Simulation summary

formula, space group, system, experimental value, functional, remark, result
Hg2La, P6/mmm, biaxially strained by -2% in the (0001) plane, -, PET-OMat-S (machine-learned potential), without LO-TO splitting, top zone-centre optical mode 120 cm-1
Al2Ru, I4/mmm, -, -, vdW-DF-C09, -, cell volume per atom 14 Å^3/atom
Nb3CN, R3m, -, -, DFT (PBE), -, N(E) within ~0.2 eV of EF 0.544 states/eV per atom
Hf3Sr2BaO9, P-3m1, at the lattice parameters of BaSr2Ti3O9, -, r2SCAN meta-GGA, -, mean nearest-neighbor separation 2.127 angstrom; mean bond length between the Hf site and its 6 nearest neighbours 1.971 angstrom
indium oxide, C2/m, biaxially strained by -1% in the (100) plane, unstrained In2O3 (R-3c): volume 12.61 Å³/atom (diffraction), r2SCAN meta-GGA, -, cell volume per atom 13 Å^3/atom
In6PAs3Sb2, P3m1, biaxially strained by +2.4% in the (0001) plane, -, DFT (PBE), -, cell volume per atom 26 Å^3/atom
silver selenide, Pn-3m, under an applied pressure of 1 GPa, "Ag2Se (P212121) at ambient pressure: volume 19.86 Å³/atom (290 K, diffraction)", DFT-LDA, -, cell volume per atom 28 Å^3/atom
Sn2LaNaO6, Amm2, -, -, r2SCAN meta-GGA, doubtful: it includes the strain energy of another functional's geometry, E_f -2.4 eV atom⁻¹
cubic Cs3Sb, Fm-3m, +2.4% uniaxial strain along [110], -, DFT (PBEsol), -, cell volume per atom 47 Å^3/atom
HgLa4CaSe8, I-4, -, -, HSE03, -, "theoretical direct gap Eg,dir 1.004 eV"
Tl2Y2S3O, Pm, -, -, DFT (PBE), -, theoretical electronic band gap 1.3 eV
ZrTiTa2Ir4Si4, Pm, -, -, DFT-LDA, -, N(E) within ~0.4 eV of EF 0.514 states/eV per atom
Ca2AsCl, P3m1, -, -, DFT (PBEsol), -, K0 36 GPa
SnSiO4, Cmmm, -, -, PBE0, -, theoretical electronic band gap 4.4 eV
SiGe, Cm, -, -, GFN1-xTB (tight binding), -, G_Hill 39.14 GPa; aggregate Young's modulus Y (VRH) 100.5 GPa
MoAlN2, P-3m1, under an applied pressure of 6 GPa, -, DFT (PBE), -, theoretical electronic band gap 0.0 eV
NbTaP2, P-6m2, -, -, PBEsol+SOC, -, N(E) within ~0.2 eV of EF 0.187 states/eV per atom
In5P2Sb3, I-4m2, -, -, SevenNet-0 (machine-learned potential), -, G_Hill 12.56 GPa; aggregate Young's modulus Y (VRH) 34.14 GPa; C11 55.50 GPa; C12 29.47 GPa; C13 33.97 GPa; C33 57.16 GPa
NbTiC, P3m1, biaxially strained by -0.5% in the (0001) plane, -, DFT (PBE), -, cell volume per atom 13 Å^3/atom
MoNbSe3Te, P3m1, -, -, rVV10, -, E_f -0.5 eV atom⁻¹
Sn2Cu5Ag, Pmm2, "+1.6% (001) biaxial strain, out-of-plane dimension fixed", -, DFT (PBEsol), "doubtful: the k-mesh, or the interpolation on it, may be too coarse", total energy per atom referenced to zero strain 5.582 meV per atom
Zr2TiVC4, Pmmm, -, -, DFT (PBE), -, a 3.193 angstrom; unit-cell parameter b 4.479 angstrom; c-axis length 6.393 angstrom; density ρ 5.981 g/cm^3; mean nearest-neighbor separation 2.235 angstrom; smallest first-neighbour distance of carbon 2.228 angstrom
AlGaN2, P3m1, "-3% (0001) biaxial strain, out-of-plane dimension fixed", -, HSE06@PBE, -, "theoretical direct gap Eg,dir 4.166 eV"
GdMo2Os4Fe6, Immm, -, -, PBE+U, -, cell volume per atom 15 Å^3/atom